Compound	Space group	Case	Functional	Remark	Result	measured
La2Os	#62	-	r2SCAN	-	magnetic moment per atom 0.0 μB/atom	-
Sr2Cu2ZnO2Te2	I4/mmm	-	r2SCAN	-	calculated smallest direct band-gap energy E_g,dir 0.85 eV; calculated fundamental gap including spin–orbit effects 0.68 eV	-
ordered Ga1.5Al0.5O3	#13	-	HSE06	-	calculated smallest direct band-gap energy E_g,dir 4.63 eV; calculated fundamental gap including spin–orbit effects 4.61 eV; crystal density 5.42 g cm⁻³; energy relative to competing phases 2 meV atom⁻¹	Ga1.5Al0.5O3 (alloy, monoclinic beta, C2/m): band gap 5.15 eV (film, XPS energy loss onset)
AuTaN2	#166	-	r2SCAN	-	cell volume per atom 13 Å3/atom	-
RhZnAl2	#186	-	r2SCAN	-	crystal density 6.16 g cm⁻³; E_coh per atom 4.15 eV atom⁻¹; DOS at E_F 0.219 per eV per atom	-
Ce2ZrO6	#164	-	r2SCAN	-	compression modulus 207 GPa	-
Ca2ErTaO6	Pc	(010) surface, against: GaAs	HSE06, as a correction to r2SCAN	4f levels left out	HSE06 ionisation potential (IP) 7.18 eV; E_vac − E_C (HSE06) 1.04 eV	-
magnesium zirconate (MgZrO3)	#161	-	r2SCAN	-	crystal density 4.73 g cm⁻³; E_coh per atom 6.57 eV atom⁻¹	-